wurtzite MgTe (P63mc), +1% biaxial strain in the (0001) plane, other dimensions held by PBEsol -> electron effective mass 0.16 mₑ
SrZnSn2O6 (No. 146), on the lattice of ZnCdSn2O6 by TASK -> electron effective mass 0.32 mₑ
Rb2AgSbCl6 (No. 225) by PBEsol -> electron effective mass 0.35 mₑ
GaAl2PAs2 (Cm) by PBEsol (remark: doubtful) -> electron effective mass 0.32 mₑ
Hf2S3Se (No. 156), +1.12% shear strain between [0001] and [11-20] by PBE+D3(BJ) (remark: doubtful) -> electron effective mass 0.57 mₑ
tetragonal SrTiO3, -1% biaxial strain in the (001) plane by AM05+U -> electron effective mass 0.69 mₑ [observed: unstrained SrTiO3 (I4/mcm): electron mass = 1.5 m_e (single crystal, quantum oscillations)]
PbTeO3 (No. 11), +2% uniaxial strain along [010] by PBEsol (remark: doubtful) -> electron effective mass 0.94 mₑ
Sr4Cl5F3 (P-43m) by PBEsol -> electron effective mass 0.44 mₑ
BaPbZr2O6 (No. 25), -2.4% uniaxial strain along [100] by LDA -> electron effective mass 0.65 mₑ
rutile SnO2 (No. 136), +0.8% biaxial strain in the (001) plane by PBE -> electron effective mass 0.17 mₑ [observed: unstrained SnO2 (P42/mnm): electron mass = 0.3 m_e (density-of-states)]
BaCaTi2O6 (No. 38) by PBEsol -> electron effective mass 0.67 mₑ
MgZnO2 (R-3m) by PBEsol -> electron effective mass 0.28 mₑ